Simulation summary

ZnO (zinc oxide), -1% biaxial strain in the (10-10) plane; DFT-r2SCAN; lowest optical-branch frequency at the BZ center (negative for an imaginary mode): 90.28 cm-1
ZrSnPtTe6 (space group Cm); vdW-DF-C09; density of electronic states g(E) within roughly 0.2 eV on either side of the Fermi level: 0.304 states/eV per atom
TiCo3 (space group R-3m); r2SCAN+rVV10 (remark: doubtful); volume: 11.4 Å³/atom; vs lab value: TiCo3 (Pm-3m): volume = 11.80 Å³/atom (diffraction)
Ra2TeF2 (space group I4/mmm); sX-LDA; theoretical band gap: 2.86 eV
SnGeO4 (space group I-4m2), at 20 GPa; DFT-PBEsol; lowest optical-branch frequency at the BZ center (negative for an imaginary mode): 171.8 cm-1
Na2YBiTe4 (space group P2/m); DFT-PBEsol; volume: 31.4 Å³/atom
InGaAlSb2As (space group Cc); DFT-PBEsol; highest zone-center phonon frequency of the computed cell: 329.8 cm-1; ΔE$_{mix}$ vs. Cc InGaAlAs$_3$ and Cc InGaAlSb$_3$: 5.877 meV atom⁻¹; m$_h$* (harmonic average over directions): 0.061 m₀
Ti$_4$PtZn intermetallic (space group P4/mmm, No. 123); DFT-r2SCAN; phonon-induced electrical resistivity parallel to the basal plane at 300 K: 27.84 μΩ-cm; c-axis resistivity due to electron-phonon scattering at 300 K: 66.82 μΩ-cm; e-ph coupling constant: 0.465; electronic MFP λ$_e$ (T = 300 K): 3.921 nm
Cs2CaCd2Se4 (space group C2/m), -1% biaxial strain in the (010) plane; PET-OMAD-S (machine-learned potential); total energy per atom referenced to zero strain: 0.887 meV atom⁻¹; average in-plane stress (tensile positive): -0.467 GPa
SrHOI (space group P63mc); SCAN+rVV10; m$_h$* (harmonic average over directions): 0.858 m₀
In$_2$Ga$_2$Al$_3$Sb$_7$ (indium gallium aluminum antimonide) (space group R3m, No. 160); PBE0-1/3+SOC; theoretical E$_g$^dir: 1.451 eV
TmBi2S4Br (space group P4/mmm); MACE-MPA-0 (machine-learned potential) (remark: without LO-TO splitting); highest phonon wavenumber at q = 0 (without LO–TO splitting): 291 cm-1
BaIn$_2$SnO$_6$ (barium indium tin oxide) (space group R3, No. 146); DFT-PBEsol (remark: doubtful); mean electronic dielectric constant ε$_∞$: 4.904; n$_∞$ (orientational average): 2.215
rock-salt SrO (space group Fm$\bar{3}$m, No. 225), +2.4% shear strain between [001] and [110]; DFT-PBEsol (remark: without LO-TO splitting); highest phonon wavenumber at q = 0 (without LO–TO splitting): 207 cm-1; vs lab value: unstrained SrO (Fm-3m): highest zone-centre phonon = 224 cm⁻¹
HfIr$_2$In intermetallic (space group P4/mmm, No. 123); DFT (LDA); formation energy: -0.62 eV per atom
rhombohedral GeS3Zn (space group R-3); DD-r2SCANH; theoretical E$_g$^dir: 2.328 eV
BaCu$_2$GeS$_4$ (space group P3$_1$21, No. 152), -0.8% biaxial strain in the (0001) plane; DFT-r2SCAN; (0001) out-of-plane strain: 0.613 %
Sc3RuAg2 (space group P4/mmm); PBEsol+DMFT; largest persistent d-electron local moment in the paramagnet: 0.019 μB; largest equal-time local magnetic moment of any d shell: 1.434 μB; quasiparticle mass enhancement: 1.011
Sr$_2$Pd$_2$Ag intermetallic (space group C2/m, No. 12); r2SCAN+rVV10; volume: 24.0 Å³/atom
CdZnTe$_2$ (cadmium zinc telluride) (space group Pmm2, No. 25), +2% biaxial strain in the (001) plane; DFT (LDA); total energy per atom referenced to zero strain: 3.964 meV atom⁻¹; average in-plane stress (tensile positive): 1.045 GPa
GaAl$_3$AsSb$_3$ (space group P3m1, No. 156), +2.4% uniaxial strain along [0001]; optB88-vdW; total energy per atom referenced to zero strain: 5.231 meV atom⁻¹; axial stress under uniaxial loading (tensile positive): 2.360 GPa
Ta$_3$AlC (tantalum aluminum carbide) (space group Cmcm, No. 63), on the lattice of Ta3GaC; vdW-DF; theoretical band gap: 0.00 eV
CdRh$_2$Sn intermetallic (space group Fm$\bar{3}$m, No. 225); DFT-HSE06 (remark: without LO-TO splitting); highest phonon wavenumber at q = 0 (without LO–TO splitting): 182 cm-1
Ba$_3$Lu$_4$O$_9$ (barium lutetium oxide) (space group R$\bar{3}$, No. 148); DFT-PBEsol; elastic stiffness c13: 63.60 GPa; elastic stiffness c33: 232.1 GPa; elastic stiffness c44: 44.72 GPa; Poisson's ratio (Voigt–Reuss–Hill average): 0.295; v$_L$ (polycrystal): 4.882 km/s; transverse sound velocity v$_t$ of the polycrystalline aggregate: 2.633 km/s
BaSrIn$_2$N$_2$ (barium strontium indium nitride) (space group Imma, No. 74); rev-vdW-DF2; volume: 23.0 Å³/atom
In2Ga2SSe3 (space group R3m); r2SCAN+D3(BJ); conduction-band effective mass: 0.16 m₀
Sc$_2$AgGa$_3$ intermetallic (space group Pmm2, No. 25), at 12 GPa; DFT-r2SCAN; volume: 16.2 Å³/atom
MgZnAl (space group I4mm); PET-MAD-S 1.6 (machine-learned potential) (remark: without LO-TO splitting); highest phonon wavenumber at q = 0 (without LO–TO splitting): 248 cm-1
ScGa$_2$ intermetallic (space group P6/mmm, No. 191); DFT-r2SCAN; density of electronic states g(E) within roughly 0.2 eV on either side of the Fermi level: 0.368 states/eV per atom; Fermi velocity averaged over the Fermi surface: 6.138 10⁵ m/s; free-carrier plasma energy averaged over all directions: 4.845 eV; ab-plane unscreened plasma frequency: 4.329 eV; Drude plasma energy ħω_p along the c axis: 5.739 eV; direction-averaged resistivity scaling figure of merit (ρ$_{0λ}$): 14.64 10⁻¹⁶ Ω m²
orthorhombic MgSiN$_2$; M06-SX; theoretical E$_g$^dir: 6.384 eV; vs lab value: MgSiN2 (Pna21): smallest direct gap = 6.35 eV (film, optical transmittance)
Ti$_2$SSe$_3$ (space group C2/m, No. 12); rVV10; formation energy: -1.17 eV per atom
V$_4$Mo$_2$N$_3$ (vanadium molybdenum nitride) (space group C2, No. 5); DFT-r2SCAN; bulk modulus: 295 GPa